First-principles data

Calculations on NaSc₂AgO₄ in C2/m with WC yield a V/N of 12.0 Å^3/atom.
Calculations on Sr3Co4Al4 in I-43m with GGA-PBE yield a V/N of 19.9 Å^3/atom.
With GFN1-xTB (tight binding), we obtain for Mo4S5Se3 in P3m1 (+1% biaxial strain in the (0001) plane) (remark: doubtful: it relaxed to a cell whose proportions differ from the given one's by over 8%) a V/N of 19.0 Å^3/atom.
Calculations on TiIrAl2 in I4/mmm with r2SCAN+rVV10 yield a V/N of 14.4 Å^3/atom.
Calculations on WGeSi in Amm2 with r²SCAN yield a V/N of 14.2 Å^3/atom.
With GGA-PBEsol, we obtain for Mg2Cd2SeTe3 in Pmmm a V/N of 25.3 Å^3/atom.
Calculations on Pt3Pb2TeS in R3m (-0.5% uniaxial strain along [0001]) with PET-OMAD-S (machine-learned potential) (remark: doubtful: it relaxed to a cell whose proportions differ from the given one's by over 8%) yield a V/N of 21.9 Å^3/atom.
With PET-OMat-S (machine-learned potential), we obtain for γ-Ca₂SiO₄ (+2% (100) biaxial strain) a V/N of 14.4 Å^3/atom. In the lab, unstrained Ca2SiO4 (Pnma) shows a volume of 13.72 Å³/atom (diffraction).
Calculations on W2MoSi6 in C222 (+0.5% biaxial strain in the (001) plane) with r²SCAN yield a V/N of 13.4 Å^3/atom.
With SevenNet-0 (machine-learned potential), we obtain for GaBAs₂ in R3m a V/N of 18.2 Å^3/atom.
Calculations on ordered Hf₀.₂₅Zr₀.₇₅Se₂ in C2/m with r²SCAN yield a V/N of 26.1 Å^3/atom.
With GGA-PBE, we obtain for ordered Sn₀.₂₅Si₀.₂₅Ge₀.₅ in P3m1 (+2% (0001) biaxial strain) a V/N of 26.9 Å^3/atom.
With GGA-PBEsol, we obtain for PdPb2 in I4/mcm a V/N of 22.9 Å^3/atom. As measured, it has a volume of 22.95 Å³/atom (diffraction).
Calculations on Ga₃ScO₆ in Cm with GGA-PBEsol yield a V/N of 11.2 Å^3/atom.
With rVV10, we obtain for 3R-GaSe (+0.75% (0001) biaxial strain) a V/N of 25.9 Å^3/atom. In the lab, unstrained GaSe (P63/mmc) shows a volume of 24.24 Å³/atom (diffraction).
Calculations on Lu₄ZrO₄Se₄ in C2/m with GGA-PBEsol yield a V/N of 18.5 Å^3/atom.
Calculations on Sc₂TiAlO₆ in Fm-3m with SevenNet-l3i5 (machine-learned potential) yield a V/N of 10.6 Å^3/atom.
Calculations on AsSbSeTe₂ in R3m with PBE+D3(BJ) yield a V/N of 27.5 Å^3/atom.
With GGA-PBE, we obtain for YGaN₂ in P4/mmm a V/N of 12.9 Å^3/atom.
Calculations on YSc₂N₃ in P-3m1 (-3% (0001) biaxial strain) with GGA-PBEsol yield a V/N of 11.7 Å^3/atom.
Calculations on wurtzite CdO in P6₃mc with PET-OMat-S (machine-learned potential) yield a V/N of 17.1 Å^3/atom. As measured, CdO (Fm-3m) has a volume of 12.94 Å³/atom (diffraction).
Calculations on ordered GaSe₀.₇₅S₀.₂₅ in P3m1 with PBE+D3(BJ) yield a V/N of 23.9 Å^3/atom.
Calculations on AgNiAsCl in R3m (+1.6% biaxial strain in the (0001) plane) with GGA-PBEsol yield a V/N of 18.0 Å^3/atom.
With PET-OMat-S (machine-learned potential), we obtain for CoAuGe₂ in Pmn2₁ (uniaxial [100] strain of -4.5%) a V/N of 15.9 Å^3/atom.